According to HSE06@PBE, Li$_{2}$HfWO$_{6}$ (R3) (+4.5% [0001]/[1$\bar{1}$00] shear strain) has a calculated band gap of 4.9 eV.
According to PBEsol, SiO$_{2}$ (C2) (under biaxial strain of +1.5% in the (001) plane) has a calculated band gap of 5.6 eV. In experiments on unstrained SiO2 (quartz, P3121), the band gap is 9.0 eV (approximate).
At the PBE+D3(BJ) level, WMoS$_{2}$Se$_{2}$ (P$\bar{6}$m2) (4 GPa) shows a calculated band gap of 0.6 eV. Experiment gives WMoS2Se2 (alloy, P63/mmc) an optical gap of 1.74 eV (nanostructure, UV-Vis absorbance).
According to GW (G₀W₀@LDA), Al2PAs (R3m) has a calculated band gap of 1.9 eV.